{"formula": "ordered AlSe₀.₅S₀.₅", "case": "2D sheet, -1.5% in-plane biaxial strain", "xc": "HSE06", "calculated band gap [eV]": 2.74}
{"formula": "NaAlH₄", "sg": "I4₁/a", "xc": "LDA", "calculated band gap [eV]": 4.20}
{"formula": "SnC", "sg": "P6₃mc", "case": "-3% axial strain in the [1-100] direction", "xc": "HSE03", "calculated band gap [eV]": 1.50}
{"formula": "BiGaO₂Te", "sg": "I4mm", "xc": "HSE06", "calculated band gap [eV]": 0.00}
{"formula": "HfZr₂SiO₈", "sg": "I-4", "case": "under an applied pressure of 10 GPa", "xc": "HSE06@PBE", "calculated band gap [eV]": 6.21}
{"formula": "AlNbO₄", "sg": "P-4m2", "xc": "GW (G₀W₀@PBEsol)", "calculated band gap [eV]": 3.58}
{"formula": "SiC", "sg": "R-3m", "case": "+1.6% axial strain in the [11-20] direction", "xc": "GLLB-SC", "calculated band gap [eV]": 0.85, "experiment": "unstrained SiC (6H, P63mc): band gap = 2.86 eV (300 K)"}
{"formula": "Ca₃In₃CdPb", "sg": "R-3m", "case": "in the Ca₃La₃CdPb lattice", "xc": "PBEsol", "calculated band gap [eV]": 0.00}
{"formula": "Ba₃In₂O₆", "sg": "I4/mmm", "case": "-2.4% equibiaxial strain in (100), other strain components zero", "xc": "PBEsol0", "calculated band gap [eV]": 3.03, "experiment": "unstrained Ba3In2O6 (tetragonal, I4/mmm): band gap = 2.8 eV (powder)"}
{"formula": "Cu₂GeO₄", "sg": "I-42m", "case": "in the Cu₂SiO₄ lattice", "xc": "r²SCAN", "calculated band gap [eV]": 0.00}
{"formula": "ordered Si₀.₅Ge₀.₅", "sg": "R-3m", "case": "+1.5% equibiaxial strain in (0001), other strain components zero", "xc": "LAK", "calculated band gap [eV]": 0.99, "experiment": "Si0.5Ge0.5 (alloy, amorphous): optical gap = 1.43 eV (film, hydrogenated a-Si,Ge:H, about 50 at.% Ge, magnetron sputtered, Tauc plot)"}
{"formula": "CsPbBrCl₂", "sg": "P4/mmm", "xc": "GW (G₀W₀@PBE)", "calculated band gap [eV]": 2.88, "experiment": "CsPbBrCl2 (alloy, Pnma): band gap = 2.88 eV"}
{"formula": "Mg₇Ti", "sg": "P-6m2", "case": "+1.5% biaxial strain parallel to (0001)", "xc": "AM05", "calculated band gap [eV]": 0.00}
{"formula": "InPO₃", "sg": "R3m", "xc": "r²SCAN", "calculated band gap [eV]": 1.37}
{"formula": "Ga2AlAs3", "sg": "P3m1", "case": "on the lattice of In2AlAs3", "xc": "PBE", "calculated band gap [eV]": 0.00}
{"formula": "ordered Hf₀.₅Zr₀.₅O₂", "sg": "P-4m2", "xc": "HSE06@PBE", "calculated band gap [eV]": 6.27}
{"formula": "CrMoO6", "case": "sheet", "xc": "HSEsol", "remark": "doubtful: the run may have ended in a false, metastable or unconverged electronic or spin state", "calculated band gap [eV]": 2.17}
{"formula": "YInAlGaO₆", "sg": "R3", "case": "+1% equibiaxial strain in (0001), other strain components zero", "xc": "RPBE", "calculated band gap [eV]": 2.82}
{"formula": "wurtzite CdS", "sg": "P63mc", "case": "+1.5% biaxial strain in the (0001) plane", "xc": "HSE06", "calculated band gap [eV]": 2.09, "experiment": "unstrained CdS (hexagonal, P63mc): band gap = 2.42 eV"}
{"formula": "A15 V₃Sn", "xc": "LDA", "calculated band gap [eV]": 0.00, "experiment": "band gap = 0 eV (a metal, no gap)"}
{"formula": "MnCr2O4", "sg": "Fd-3m", "xc": "HSEsol", "calculated band gap [eV]": 3.61, "experiment": "band gap = 2.5 eV (single crystal, 10 K, optical conductivity onset from reflectivity)"}
{"formula": "SnSiGe2", "sg": "Pmm2", "case": "-1% biaxial strain in the (010) plane", "xc": "r2SCAN0", "remark": "doubtful: the step to a band edge, which was taken from another method's bands, may not hold here", "calculated band gap [eV]": 1.16}
{"formula": "ordered AlP₀.₈As₀.₂", "sg": "I-4", "case": "in the Al₅P₄Sb lattice", "xc": "TPSS", "calculated band gap [eV]": 1.72}
{"formula": "InGa3N4", "sg": "P3m1", "xc": "PBEsol", "calculated band gap [eV]": 0.69, "experiment": "InGa3N4 (alloy, P63mc): band gap = 2.55 eV (film, 105 nm, 295 K, optical transmission)"}